DFT results

delafossite palladium cobaltate was studied in rVV10, where its B_0 equals 198 GPa. As measured, it has a bulk modulus of 224 GPa (3-layer polytype, powder, high-pressure XRD to 10 GPa).

CaFe4Sb12 skutterudite was studied in HSE06, where its atomic volume equals 23 Å³ per atom.

Within MS2, Na3MoO4Cl in #129 is found to have a theoretical bandgap energy of 4.7 eV.

alpha-VIr in #65 was studied in RPBE, where its atomic volume equals 14 Å³ per atom. Measurements on VIr (Cmmm) find a volume of 13.67 Å³/atom (diffraction).

Within r2SCANh, carbon in #227 (on the r2SCAN structure) is found to have a theoretical bandgap energy of 5.1 eV. Measurements on it find a band gap of 5.5 eV (diamond, 298 K).

antimony sulfobromide in #62 was studied in r²SCAN, where its formation enthalpy equals -0.5 eV/atom.

Na2CdSnS4 in C2 was studied in vdW-DF2, where its formation enthalpy equals -0.9 eV/atom.

half-Heusler HfCoSb in F-43m was studied in r2SCAN0, where its elastic stiffness c33 equals 331 GPa, its elastic stiffness c44 equals 89.0 GPa and its elastic stiffness c66 equals 89.0 GPa.